ordered Sc4Al0.5In0.5BiN2 (space group Imm2), +1% biaxial strain in the (001) plane | PET-OMAD-S (machine-learned potential) | volume per atom 17.0 A^3/atom
TaV2C2 (space group R-3m) | DFT (LDA) (remark: doubtful: it includes the strain energy of another functional's geometry) | enthalpy of formation -0.55 eV per atom
Nb2Fe3Ni4 (space group C2/m) | DFT-PBEsol | calculated band gap 0.00 eV
Ba2IrCrO6 (space group Fm-3m) | PBE+U | calculated E_CBM − E_VBM over the mesh k-points only (may exceed the true Eg, taken as 0 if below 0.1 eV) 0.00 eV
VMoWReSe8 (space group Pmm2) | HSE06+D3(BJ) | average DOS within approximately ±0.4 eV of the Fermi level 0.292 states/eV per atom
epsilon-InSe (space group P-6m2), +2.4% uniaxial strain along [11-20] | GW (G0W0@HSE06) | calculated band gap 1.36 eV [expt.: unstrained InSe (P-6m2): band gap 1.31 eV (4 K, near-band-edge photoluminescence peak)]
Cr2FeN (space group P63/mmc) | DFT (LDA) | average DOS within approximately ±0.2 eV of the Fermi level 0.928 states/eV per atom | G_VRH 146.2 GPa | VRH-averaged elastic modulus E 381.0 GPa | C11 526.2 GPa | C12 171.4 GPa | C13 229.1 GPa
BaSrCaFeO6 (space group P4/nmm) | DFT-r2SCAN | volume per atom 13.4 A^3/atom
SrPdP (space group P63/mmc) | DFT-PBEsol | lowest zone-center optical phonon frequency (negative if imaginary) 75.01 cm-1
NbCu2CoAl2 (space group Pmma) | SevenNet-0 (machine-learned potential) (remark: without LO-TO splitting) | ω_max(Γ) 299 cm-1
Cr2AuSe4 (space group Fd-3m) | PBEsol+DMFT | calculated band gap 0.00 eV
monoclinic Y2O3 (space group C2/m), +4.5% biaxial strain in the (010) plane | DFT-PBEsol | volume per atom 14.3 A^3/atom [expt.: unstrained Y2O3 (Ia-3): volume 14.81 Å³/atom (diffraction)]